DFT results

1. Cd₄SSe₂Te (Pm, no. 6), under biaxial strain of +2% in the (001) plane: PET-MAD-S 1.6 (machine-learned potential) average volume per atom 30.0 Å3/atom
2. zinc-blende GaAs (F-43m): PBEsol+D3(BJ) average volume per atom 22.0 Å3/atom; vs experiment: volume = 22.59 Å³/atom (diffraction)
3. Mg₃P₂ (P-3m1, no. 164), under biaxial strain of +0.5% in the (0001) plane: PET-OMat-S (machine-learned potential) average volume per atom 19.8 Å3/atom; vs experiment: unstrained Mg3P2 (Pn-3m): volume = 20.75 Å³/atom (diffraction)
4. ThSbTe (P4/nmm, no. 129): PBEsol average volume per atom 28.9 Å3/atom